C15 PuIr2: calculated and measured properties

### Lattice constant a
| source | value | notes |
|---|---|---|
| DFT (PBEsol) | 7.478 Å | calculated |
| experiment | 7.518 Å | diffraction |
| experiment | 7.531 Å | cubic Laves phase (MgCu2 type) |
| experiment | 7.512 Å | MgCu2 type |

### Volume
| source | value | notes |
|---|---|---|
| r2SCAN meta-GGA | 18.02 Å³/atom | calculated |
| experiment | 17.66 Å³/atom | diffraction |
| experiment | 17.70 Å³/atom | diffraction |

### Formation energy
| source | value | notes |
|---|---|---|
| r2SCAN meta-GGA | -0.699 eV/atom | calculated |
| experiment | -195 kJ/mol, or -0.675 eV/atom | formation enthalpy, 298 K, Knudsen effusion mass spectrometry |